DFT results

| compound | space group | case | theory | atomic volume [A^3/atom] | measured |
|---|---|---|---|---|---|
| CaCu5-type LaCo5 | - | - | DFT-PBEsol | 13.8 | volume = 14.96 Å³/atom (diffraction) |
| rhombohedral perovskite lanthanum aluminum oxide | - | - | PET-OMat-S (machine-learned potential) | 11.1 | volume = 10.85 Å³/atom (diffraction) |
| GeSb2Se2Te2 | Imm2 | - | PET-OMAD-S (machine-learned potential) | 28.4 | - |
| thallous chloride | Fm-3m | +2.25% uniaxial strain along [001] | DFT-PBE | 35.2 | unstrained TlCl (Pm-3m): volume = 29.68 Å³/atom (diffraction) |
| Ga3Al2N4As | R3m | - | DFT (LDA) | 12.8 | - |
| B1 gallium mononitride | - | - | WC | 9.6 | GaN (P63mc): volume = 11.52 Å³/atom (diffraction) |
| IrCo3GeSi3 | R3 | at 7.5 GPa | DFT-PBE | 11.6 | - |
| ZrNb3C4 | R-3m | -3% biaxial strain in the (0001) plane | PET-OMAD-S (machine-learned potential) | 11.0 | - |
| MoAg | Cmmm | +2% uniaxial strain along [001] | LAK | 17.5 | - |
| GaB5N5P | P3m1 | - | r2SCAN+D3(BJ) | 10.0 | - |
| NaSrTa2O6 | Cmmm | +1% biaxial strain in the (001) plane | DFT-PBEsol | 12.7 | - |
| In3P2As | Cm | - | PET-OMat-S+D3(BJ) (machine-learned potential) | 26.5 | - |
| Pb3S2Se | P-3m1 | -2% biaxial strain in the (0001) plane | PET-OMat-S (machine-learned potential) | 27.5 | - |
| cubic strontium titanium oxide | - | - | AM05 | 11.9 | volume = 11.91 Å³/atom (diffraction) |
| CsCl-type AgLa | Pm-3m | - | PET-MAD-S 1.6 (machine-learned potential) | 27.3 | volume = 26.58 Å³/atom (diffraction) |
| Ga3P2As | Imm2 | +1.2% uniaxial strain along [001] | GFN1-xTB (tight binding) | 23.0 | - |